[HSE06@PBE] 8H-SiC (P6₃mc), under biaxial strain of +0.75% in the (0001) plane: theoretical band gap = 2.69 eV [measured: unstrained SiC (8-layer polytype, P63mc): band gap 2.8 eV (optical)]
[PBE+D3(BJ)] W2Mo2S5Se3 (Pm), -1.2% uniaxial strain along [100]: lattice constant a = 5.467 Å, lattice constant b = 3.208 Å, lattice constant c = 12.46 Å, density = 7.271 g/cm³, mean distance to the nearest neighbour = 2.425 Å, shortest distance from Mo to its first shell of neighbours = 2.392 Å
[DFT (PBEsol)] ZrTaWSi₆ (P2), uniaxially strained by +0.75% along [010]: density of states within about 0.2 eV of the Fermi level = 0.308 states/eV per atom, energy relative to the unstrained cell = 1.108 meV/atom, uniaxial stress, positive in tension = 3.171 GPa
[MACE-MPA-0 (machine-learned potential)] NbVO4 (Cmmm), +2.25% uniaxial strain along [001], other dimensions held: energy relative to the unstrained cell = 6.480 meV/atom, uniaxial stress, positive in tension = 7.796 GPa
[DFT-LDA] Mg₆InSn (P4/mmm): volume = 22.0 Å³/atom
[PET-MAD-S 1.6 (machine-learned potential)] Co2AlBi (P21), +0.5% uniaxial strain along [010]: volume = 14.7 Å³/atom
[HSE06@PBE] BaAl2ZrO6 (P4/mmm): theoretical band gap = 3.60 eV
[DFT (PBE)] FeNi₂O₄ (Fd3̄m), biaxially strained by -2.25% in the (001) plane, cell otherwise fixed (remark: doubtful): theoretical band gap = 0.00 eV
[HSE06@PBE] ordered Cd₀.₅Zn₀.₅Te (P3m1): theoretical smallest direct gap = 1.652 eV
[r2SCAN meta-GGA] ordered Ta₀.₅Nb₀.₅ZrO₄ (P4̄m2), at a pressure of 7.5 GPa (remark: doubtful): density of states within about 0.4 eV of the Fermi level = 0.519 states/eV per atom
[DFT-LDA] Tl₃AsO₃ (R3m): theoretical smallest direct gap = 1.919 eV
[DFT (PBEsol)] YAl₃C₃ (P6₃/mmc): volume = 12.4 Å³/atom
[DFT (PBEsol)] L12 Ni₃Ge: lowest optical phonon at the zone centre (negative if imaginary) = 171.9 cm⁻¹
[DFT (PBEsol)] Co3NiGe4 (R3), -0.8% biaxial strain in the (0001) plane: strain normal to the (0001) plane = 0.653 %
[DFT (PBEsol)] Fe₂Si (P6₃/mmc): volume = 11.0 Å³/atom
[DFT (PBE)] Sr₂TiNbO₆ (P4/mmm): formation energy = -3.03 eV/atom
[DFT-LDA] Te (Pm3̄m), initial space group R3̄m: volume = 30.8 Å³/atom [measured: Te (P3121): volume 34.00 Å³/atom (diffraction)]
[MACE-MPA-0 (machine-learned potential)] In₃GaAl₂Sb₆ (P4̄m2), under biaxial strain of +1% in the (001) plane: volume = 33.1 Å³/atom
[DFT (PBEsol)] ordered Ge₀.₂₅Si₀.₇₅O₂ (C2/m), under biaxial strain of +1.6% in the (001) plane: hole mass (harmonic mean over directions) = 1.289 m_e, mean in-plane stress, positive in tension = 8.210 GPa
[SevenNet-0 (machine-learned potential)] Zr3Nb2N5 (R-3m): elastic constant C44 = 125.3 GPa, Poisson's ratio (Hill average) = 0.366, longitudinal speed of sound in a polycrystal = 7.319 km/s, transverse speed of sound in a polycrystal = 3.365 km/s, elastic Debye temperature = 495.8 K
[LAK] BaSrZrSnO6 (F-43m): volume = 14.4 Å³/atom
[PET-OMat-S (machine-learned potential)] La₂Mn₃AuSi₄ (P4̄m2): shear modulus (Hill average) = 61.46 GPa, Young's modulus (Hill average) = 152.3 GPa, elastic constant C11 = 158.7 GPa, elastic constant C12 = 50.91 GPa, elastic constant C13 = 73.49 GPa, elastic constant C33 = 166.7 GPa
[GW (G0W0@PBE)] RbBr2Cl (P4/mmm) (remark: doubtful: the step to a band edge, which was taken from another method's bands, may not hold here): theoretical smallest direct gap = 3.885 eV
[DFT (PBE)] Co₃Ir (Pmm2), under biaxial strain of +1% in the (001) plane: theoretical band gap = 0.00 eV
[DFT (PBEsol)] LiAgIn₂S₄ (I4̄): elastic constant C13 = 43.23 GPa, elastic constant C33 = 63.00 GPa, elastic constant C44 = 23.84 GPa
[HSEsol] WTe₂, 2D sheet, at the lattice parameters of SnTe₂: theoretical band gap = 0.00 eV
[rev-vdW-DF2] SnPb₃O₄ (I4mm), under biaxial strain of -1.2% in the (001) plane: hole mass (harmonic mean over directions) = 2.470 m_e, energy relative to the unstrained cell = 2.318 meV/atom, mean in-plane stress, positive in tension = -1.493 GPa
[rigid-ion Morse (force field)] Mg3Zn2O5 (R-3m): bulk modulus = 177 GPa
[GLLB-SC] ordered Ge₀.₇₅Si₀.₂₅O₂ (C2), under biaxial strain of -1% in the (001) plane: electron effective mass = 0.56 m_e
[DFT (PBEsol)] TiRu3Al6 (Amm2), at 20 GPa: volume = 12.7 Å³/atom
[DFT (PBE)] NiSi (Pmmn): formation energy = -0.46 eV/atom [measured: NiSi (Pnma): formation enthalpy -89.6 kJ/mol, or -0.464 eV/atom (298 K)]
[PET-OMAD-S (machine-learned potential)] NiAs-type TiTe: formation energy = -0.69 eV/atom